Calculated properties

formula & space group & case & method & remark & electron effective mass m* [m_e] & experimental value \\
\hline
MoWO6 & P4/mmm & - & r2SCAN & doubtful & 0.24 & - \\
RbMg2AsSe & I-4m2 & on the lattice of RbCd2AsSe & BLYP & - & 0.12 & - \\
defect chalcopyrite cadmium gallium selenide & - & +1.5% biaxial strain in the (110) plane, other dimensions held & r2SCAN & - & 0.16 & unstrained CdGa2Se4 (I-4): electron mass 0.14 m_e (single crystal, 13 K, analysis of measured exciton spectra) \\
cubic cesium lead tribromide & Pm-3m, cubic & - & LDA & - & 0.18 & - \\
Hf2SSe3 & P3m1, trigonal & - & PBE+D3(BJ) & doubtful: the gap is so narrow that the bands may be inverted & 0.44 & - \\
La2TeO6 (lanthanum orthotellurate) & R-3, rhombohedral & - & PBEsol & - & 0.92 & - \\
Ga3AlN4 & Amm2 & +2% uniaxial strain along [010], other dimensions held & r2SCAN & - & 0.20 & - \\
Ba8P4OH2 & I4/mmm & - & PBEsol & - & 0.23 & - \\
InSbSe3 & - & two-dimensional structure & optB86b-vdW & - & 0.14 & - \\
tausonite (strontium titanium oxide) & - & -4.5% biaxial strain in the (111) plane, other dimensions held & PBE & - & 0.51 & SrTiO3 (Pm-3m): electron mass 1.3 m_e (density-of-states, degenerate n-type, Schottky barrier tunnelling) \\
Ag6GeS8W & Pm, monoclinic & - & PBE & - & 0.92 & - \\
Ge2HfO8Zr & I-4, tetragonal & - & PBEsol & - & 0.79 & - \\
monoclinic gallium sesquisulfide & - & - & PBEsol & - & 0.23 & - \\
rutile SnO2 & P42/mnm & +1.5% biaxial strain in the (001) plane, other dimensions held & PBE & - & 0.15 & unstrained SnO2 (P42/mnm): electron mass 0.3 m_e (density-of-states) \\
chalcopyrite MgSnAs2 & I-42d & - & WC & - & 0.04 & - \\
Ge4LiRb3 & Pnma, orthorhombic & - & PBE+D3(BJ) & - & 0.31 & - \\